compound, symmetry, case, method, remark, highest zone-center phonon [cm⁻¹], observed
L12-ordered AgCu3, -, lattice parameters set to PdCu3 values, r2SCAN, without LO-TO splitting, 249, -
barium, Cmcm, -, PBEsol, without LO-TO splitting, 80, -
Nb1 W1, Cmme, -, PET-OMAD-S (machine-learned potential), without LO-TO splitting, 213, -
Mg2 O4 Zr1, Imma, -, MACE-MPA-0 (machine-learned potential), without LO-TO splitting, 629, -
ordered Fe3Al0.5Ga0.5Si2, I4/mmm, uniaxially strained by +3% along [001], PET-MAD-S 1.6 (machine-learned potential), without LO-TO splitting, 425, -
In1 Pd1 Pt1 Sc1, F-43m, -, HSE06, without LO-TO splitting, 218, -
Be1 Mg3 Se4, I-42m, lattice parameters set to BeMg3S4 values, PBEsol, without LO-TO splitting, 573, -
Sb2 Ta3, R-3m, -, r2SCAN, without LO-TO splitting, 207, -
C1 N4 Si2, Aea2, -1% biaxial strain parallel to (001), r2SCAN+D4, without LO-TO splitting, 2365, -
Ba1 Mg2 N2, P-3m1, -, PBEsol, without LO-TO splitting, 477, -
Cs2PdH4, P42/mnm, +1.2% uniaxial strain along [001], PBEsol, without LO-TO splitting, 1866, -
BiInO3, Pna21, +1% biaxial strain in the (010) plane, PET-OMat-S (machine-learned potential), without LO-TO splitting, 543, -
Ga1 Sc3 Zn2, P-3m1, +1.6% biaxial strain parallel to (0001), PBEsol, without LO-TO splitting, 239, -
CdI2-type SiS2, P-3m1, +1.5% uniaxial strain along [11-20], rev-vdW-DF2, without LO-TO splitting, 552, "unstrained SiS2 (bulk chain structure of edge-sharing tetrahedra, Ibam): highest zone-centre phonon = 630 cm⁻¹ (Raman)"
Ba3 O9 Sc2 Zr1, P-3m1, +4.5% biaxial strain parallel to (11-20), MACE-MPA-0 (machine-learned potential), without LO-TO splitting, 622, -
Ge1 N1 O2 Sc1, Imma, -, r2SCAN, without LO-TO splitting, 779, -
magnesium sulfide, R3m, -, PBEsol, without LO-TO splitting, 369, MgS (Fm-3m): highest zone-centre phonon = 240 cm⁻¹ (infrared spectroscopy)
Mg2C, Fm-3m, +3% biaxial strain in the (001) plane, vdW-DF-cx, without LO-TO splitting, 366, -
Cd1 Lu1 Zn1 Zr1, I4/mmm, -, PBEsol, without LO-TO splitting, 195, -
TiSTe, P-6m2, -, r2SCAN+D3(BJ), without LO-TO splitting, 364, -
B1 Cr2 In1, P63/mmc, -, PBEsol, without LO-TO splitting, 715, -
wurtzite InSb, P63mc, "-4.5% biaxial strain in the (0001) plane, other dimensions held", r2SCAN, without LO-TO splitting, 197, unstrained InSb (F-43m): highest zone-centre phonon = 184.8 cm⁻¹
LaPtSi, I41md, -0.5% biaxial strain in the (001) plane, PET-OMat-S (machine-learned potential), without LO-TO splitting, 316, -
orthorhombic silver sulfate, -, -, PBEsol, without LO-TO splitting, 1053, -